- Ti6PbBi3 in R3m: r2SCAN calculated electronic band gap 0.00 eV
- Ba₂Fe₂O₅ (dibarium ferrite) in Imma: r2SCAN volumetric mass density 5.90 g/cm³, ΔE vs. competing phases 1 meV per atom, cohesive energy Ec 5.39 eV/atom
- HgMnWBr₇ in C2: r2SCAN+U+rVV10 V/N 30.2 Å3/atom
- antiperovskite MgCo₃C: r2SCAN max. atomic moment 1.23 μ_B, volume magnetization μ0M 0.00 T, Fermi-level spin polarization magnitude 0.0 %, energy advantage of parallel spin alignment over the best alternative arrangement -52 meV per magnetic atom
- Li₅CuSbAs in Pmma: r2SCAN volumetric mass density 3.57 g/cm³, ΔE vs. competing phases 27 meV per atom, cohesive energy Ec 2.79 eV/atom, density of states at the Fermi level 0.01 per eV per atom
- RbBaGdH₆ in Pmn2₁: r2SCAN heat of formation -0.51 eV/atom
- Cs₂CaVCl₆ in Fm3̄m: PBE heat of formation -1.93 eV/atom
- KAgF3 in Pnma: PBE V/N 16.9 Å3/atom; vs measured: volume 16.09 Å³/atom (293 K, diffraction)
- LiF (lithium fluoride) in P6̄m2: HSE06 magnetic moment per atom 0.00 μB/atom
- Tc₃O₈Cl₂ in C2/m: r2SCAN+rVV10 calculated electronic band gap 0.99 eV
- AuAsO₄ in C2/c: r2SCAN heat of formation -0.81 eV/atom
- YNi₄Hg in F4̄3m: r2SCAN (remark: the magnetic order is undecided) magnetic moment per atom 0.12 μB/atom
- YFeNiGeSi in Imm2: r2SCAN B0 122 GPa
- LiMoSe₂ in F4̄3m: r2SCAN heat of formation -0.87 eV/atom
- Pb₂HfF₈ in Pnma: r2SCAN heat of formation -3.28 eV/atom
- TiVF₈ in P4/mmm: r2SCANh calculated Eg^dir 2.92 eV, volumetric mass density 3.40 g/cm³
- Cs2SiP2 in Ibam: r2SCAN+rVV10 V/N 32.4 Å3/atom; vs measured: volume 32.66 Å³/atom (diffraction)
- ScHfN2 in R-3m: r2SCAN volumetric mass density 9.10 g/cm³, cohesive energy Ec 7.10 eV/atom, density of states at the Fermi level 0.22 per eV per atom
- PtS₂ (platinum disulfide) in P2₁/c: r2SCAN+D4 heat of formation -0.40 eV/atom; vs measured: PtS2 (P-3m1): formation enthalpy -110.4 kJ/mol (298 K)
- CuAuS₄ in P2₁/m: r2SCAN+rVV10 volumetric mass density 5.68 g/cm³, cohesive energy Ec 3.48 eV/atom
- AgHfBS₄ in Cmcm: r2SCAN calculated electronic band gap 0.07 eV
- alpha-antimony tribromide: r2SCAN+rVV10 volumetric mass density 4.48 g/cm³, cohesive energy Ec 2.47 eV/atom; vs measured: density 4.36 g/cm³ (alpha, calculated from X-ray cell); SbBr3 (phase not stated): cohesive energy 2.25 eV per atom (heats of formation)
- Th6IrZn2 in I4/m: PBE magnetic moment per atom 0.00 μB/atom
- MnNi₂Be in P4/mmm: r2SCAN volumetric mass density 7.36 g/cm³, ΔE vs. competing phases 12 meV per atom, cohesive energy Ec 4.45 eV/atom, density of states at the Fermi level 0.17 per eV per atom
- RbPb₂F₅ in I4/mcm: HSE06 calculated electronic band gap 5.23 eV
- Ti₅Si₃C in P6₃/mcm: r2SCAN V/N 13.8 Å3/atom
- VMn₂Sb₃ in P6₃/mmc: r2SCAN max. atomic moment 3.81 μ_B, volume magnetization μ0M 0.43 T, Fermi-level spin polarization magnitude 18 %, energy advantage of parallel spin alignment over the best alternative arrangement -40 meV per magnetic atom
- Tl₃SnF₅ in Cmcm: r2SCAN V/N 21.8 Å3/atom
- LiTh₂Co₃ in P6₃/mmc, spin polarisation off: r2SCAN volumetric mass density 11.14 g/cm³, cohesive energy Ec 4.47 eV/atom, density of states at the Fermi level 0.461 per eV per atom
- KNbS₂ in P6₃/mmc: HSEsol calculated Eg^dir 1.62 eV, volumetric mass density 4.23 g/cm³
- AgZnI₃ in Cm: r2SCAN+rVV10 magnetic moment per atom 0.00 μB/atom
- LuPt₄Al in I4/mmm: r2SCAN magnetic moment per atom 0.00 μB/atom